cubic BAs by HSE06@PBE => calculated energy gap 1.9 eV; vs expt.: band gap 1.82 eV (cubic (zinc blende), single crystal, 300 K, UV-visible absorption)
Mg3H2Cl4, (100) slab, about 7 Å thick (on the ordered crystal's own axes) by PBE => calculated energy gap 4.5 eV
BaNaP (P-62m), (10-10)-oriented surface, 13.6 Å film by B3LYP => calculated energy gap 1.5 eV
Ge5SiP6 (Cm), sheet, 2 layers by HSE06@PBE => calculated energy gap 1.3 eV
NiCu6, (001) film, about 8 Å thick ({311} on the underlying cubic axes) by optB86b-vdW => calculated energy gap 0.0 eV
TiSiN2O (Cc) by LDA => calculated energy gap 2.4 eV
RbCsClBr (P4mm) by PBE => calculated energy gap 4.6 eV
Ag2LiCl2Br (P3m1), (11-20) surface, 7.7 Å film by PBEsol => calculated energy gap 2.1 eV
AlGa4As5 (R3m), (11-20)-oriented surface, 4.1 Å film by r²SCAN => calculated energy gap 1.9 eV; vs expt.: Al0.2Ga0.8As (alloy, F-43m): band gap 1.7 eV (film, host layers of quantum well solar cell)
AlGaInAs3 (Imm2), (010)-oriented surface, 8.3 Å film by HSE06@PBE => calculated energy gap 1.7 eV
C2Si (P3m1), (11-20) surface, 8.8 Å film by r²SCAN => calculated energy gap 0.1 eV
Mg5SSe3Te (Imm2) by AM05 => calculated energy gap 1.8 eV
Cs2PdI6 (I4/mmm), (100) surface, 9.2 Å film by HSE06@PBE => calculated energy gap 1.8 eV
Zn2Mg3O5 (I4/mmm), (110)-oriented surface, 6.4 Å film by r²SCAN+D3(BJ)-ATM => calculated energy gap 2.8 eV
Li3PS4 (I-42m) by HSE06@PBE => calculated energy gap 3.9 eV
Ge2NBr (Pmn21), 2D slab, 2 layers by rVV10 => calculated energy gap 1.0 eV